DFT results

crystal, symmetry, system, functional, remark, result, expt.
Ba₅Bi₄, "Cmce, orthorhombic", -, DFT (r2SCAN), -, unit-cell parameter a 18.18 Å; b-axis length 9.262 Å; unit-cell edge length c 9.304 Å; density 6.456 g/cm3; mean nearest-neighbour (NN) spacing 3.457 Å; shortest center-to-vertex distance in the Bi coordination polyhedron 3.078 Å, -
C₄H₉NO₄Se, "Pc, monoclinic", under biaxial strain of +0.8% in the (001) plane, r2SCAN+D3(BJ), -, unit-cell parameter a 7.177 Å; b-axis length 4.888 Å; unit-cell edge length c 11.99 Å; density 1.921 g/cm3; mean nearest-neighbour (NN) spacing 1.153 Å; shortest center-to-vertex distance in the H coordination polyhedron 1.024 Å, -
Te₃Y₈, "C2/m, monoclinic", under biaxial strain of +1% in the (100) plane, DFT (r2SCAN), -, unit-cell parameter a 31.33 Å; b-axis length 4.137 Å; unit-cell edge length c 24.71 Å; density 5.423 g/cm3; mean nearest-neighbour (NN) spacing 3.170 Å; shortest center-to-vertex distance in the Y coordination polyhedron 3.114 Å, "Te3Y8 (C2/m): a = 31.153, b = 4.07, c = 24.375 Å (296 K, Guinier X-ray powder diffraction, on the paper's own axes)"
Co₂InMnN, "P4/mmm, tetragonal", "ε_[001] = -1.6%, uniaxial", DFT (PBEsol), -, unit-cell parameter a 3.845 Å; unit-cell edge length c 3.739 Å; density 9.058 g/cm3; mean nearest-neighbour (NN) spacing 2.053 Å; shortest center-to-vertex distance in the N coordination polyhedron 1.870 Å; distance from N to its farthest first-shell neighbor 1.923 Å, -
scandium antimonide (ScSb), "P2₁3, cubic", -, DFT (PBEsol), -, unit-cell parameter a 5.668 Å; density 6.080 g/cm3; mean nearest-neighbour (NN) spacing 2.944 Å, -
GaInSSe, "Pmn2₁, orthorhombic", under biaxial strain of -2% in the (001) plane, DFT (r2SCAN), -, unit-cell parameter a 3.787 Å; b-axis length 4.797 Å; unit-cell edge length c 10.39 Å; density 5.201 g/cm3; mean nearest-neighbour (NN) spacing 2.437 Å; shortest center-to-vertex distance in the S coordination polyhedron 2.371 Å, -
manganese(II) nitride (Mn₃N₂), "I4/mmm, tetragonal", "ε_[001] = +3%, uniaxial", DFT (PBEsol), not the ground state, unit-cell parameter a 2.773 Å; unit-cell edge length c 12.22 Å; density 6.817 g/cm3; mean nearest-neighbour (NN) spacing 1.931 Å; shortest center-to-vertex distance in the Mn coordination polyhedron 1.895 Å; distance from Mn to its farthest first-shell neighbor 2.014 Å, "unstrained Mn3N2 (tetragonal, I4/mmm): a = 2.974, c = 12.126 Å"
HfSbV, "I4/mmm, tetragonal", under biaxial strain of +1% in the (110) plane, DFT (r2SCAN), -, unit-cell parameter a 4.057 Å; unit-cell edge length c 14.20 Å; density 9.981 g/cm3; mean nearest-neighbour (NN) spacing 2.809 Å; shortest center-to-vertex distance in the Sb coordination polyhedron 2.778 Å; distance from Sb to its farthest first-shell neighbor 2.954 Å, -
A15 V3Sn, Pm-3n, -, DFT (r2SCAN), -, unit-cell parameter a 4.935 Å; density 7.505 g/cm3; mean nearest-neighbour (NN) spacing 2.540 Å, a = 4.958 Å (diffraction)
S₇Sn₅, "P-3m1, trigonal", under biaxial strain of +0.8% in the (0001) plane, r2SCAN+rVV10, -, unit-cell parameter a 3.902 Å; unit-cell edge length c 21.27 Å; density 4.843 g/cm3; mean nearest-neighbour (NN) spacing 2.670 Å; shortest center-to-vertex distance in the Sn coordination polyhedron 2.615 Å; distance from Sn to its farthest first-shell neighbor 2.940 Å, -
Cu₃KO₁₂V₄, "R-3, rhombohedral", -, PBE+U, -, unit-cell parameter a 10.46 Å; unit-cell edge length c 6.433 Å, -
AlGa₇S₃Se₅, "P3m1, trigonal", under biaxial strain of +1.5% in the (0001) plane, HSE06+D3, -, unit-cell parameter a 3.747 Å; unit-cell edge length c 32.19 Å; density 4.268 g/cm3; mean nearest-neighbour (NN) spacing 2.424 Å; shortest center-to-vertex distance in the Al coordination polyhedron 2.439 Å; distance from Al to its farthest first-shell neighbor 2.502 Å, -
Ca₂O₈SnTi₂, "C2/m, monoclinic", "ε_[001] = +3%, uniaxial", hybrid DFT (HSE06), -, unit-cell parameter a 11.21 Å; b-axis length 6.015 Å; unit-cell edge length c 5.388 Å; density 4.156 g/cm3; mean nearest-neighbour (NN) spacing 2.020 Å; shortest center-to-vertex distance in the Ti coordination polyhedron 1.884 Å, -
GdNiBi2, P4/nmm, -, DFT (PBEsol), -, unit-cell parameter a 4.488 Å; unit-cell edge length c 9.312 Å; density 11.22 g/cm3; mean nearest-neighbour (NN) spacing 2.883 Å, -
Cd2LaRh, Cmcm, +2% uniaxial strain along [010], DFT (r2SCAN), -, unit-cell parameter a 4.291 Å; b-axis length 10.03 Å; unit-cell edge length c 8.546 Å; density 8.431 g/cm3; mean nearest-neighbour (NN) spacing 2.710 Å; shortest center-to-vertex distance in the Rh coordination polyhedron 2.584 Å, -
NbTa₆W₅, "Immm, orthorhombic", under biaxial strain of -1% in the (001) plane, DFT (r2SCAN), -, unit-cell parameter a 4.536 Å; b-axis length 6.408 Å; unit-cell edge length c 13.89 Å; density 17.26 g/cm3; mean nearest-neighbour (NN) spacing 2.773 Å; shortest center-to-vertex distance in the Nb coordination polyhedron 2.788 Å, -
Nb₂S₆W, "P-6m2, hexagonal", -, r2SCAN+D3(BJ), -, unit-cell parameter a 3.274 Å; unit-cell edge length c 18.71 Å; density 5.374 g/cm3; mean nearest-neighbour (NN) spacing 2.446 Å; shortest center-to-vertex distance in the S coordination polyhedron 2.428 Å; distance from S to its farthest first-shell neighbor 2.460 Å, -
FeMo₄Zr₉, "P6₃/mmc, hexagonal", -, DFT (PBE), -, unit-cell parameter a 8.802 Å; unit-cell edge length c 8.404 Å, -
C₃H₇NO₂, "P-1, triclinic", -, r2SCAN+D3(BJ), -, unit-cell parameter a 5.002 Å; b-axis length 6.824 Å; unit-cell edge length c 7.229 Å; density 1.282 g/cm3; mean nearest-neighbour (NN) spacing 1.114 Å, -
Pb₃SeTe₂, "C2/c, monoclinic", -, DFT (r2SCAN), -, unit-cell parameter a 7.856 Å; b-axis length 13.64 Å; unit-cell edge length c 7.858 Å; density 8.000 g/cm3; mean nearest-neighbour (NN) spacing 3.153 Å; β (conventional cell) 109.5 degrees, -
wolframite-type magnesium tungstate, -, -, DFT (r2SCAN), -, unit-cell parameter a 4.680 Å; b-axis length 5.683 Å; unit-cell edge length c 4.937 Å; density 6.883 g/cm3; mean nearest-neighbour (NN) spacing 1.880 Å; β (conventional cell) 90.54 degrees, "a = 4.686, b = 5.674, c = 4.927 Å (powder XRD, on the paper's own axes), density = 6.89 g/cm³"
NaSe₂Tb, "R-3m, rhombohedral", -, DFT (PBEsol), -, unit-cell parameter a 4.112 Å; unit-cell edge length c 20.63 Å; density 5.605 g/cm3; mean nearest-neighbour (NN) spacing 2.894 Å; shortest center-to-vertex distance in the Se coordination polyhedron 2.855 Å; distance from Se to its farthest first-shell neighbor 3.011 Å, "a = 4.142, c = 20.8 Å (NaFeO2 type)"
wurtzite-stannite copper zinc silicon selenide, -, -, DFT (r2SCAN), -, unit-cell parameter a 7.743 Å; b-axis length 6.771 Å; unit-cell edge length c 6.452 Å; density 5.267 g/cm3; mean nearest-neighbour (NN) spacing 2.341 Å; shortest center-to-vertex distance in the Zn coordination polyhedron 2.437 Å, "a = 7.83, b = 6.737, c = 6.449 Å (295 K, X-ray powder diffraction, on the paper's own axes), density = 5.25 g/cm³ (orthorhombic, calculated from lattice parameters)"
Zn2BiSbO6, R-3, -, DFT (r2SCAN), -, unit-cell parameter a 5.331 Å; unit-cell edge length c 16.04 Å; density 7.035 g/cm3; mean nearest-neighbour (NN) spacing 2.020 Å, -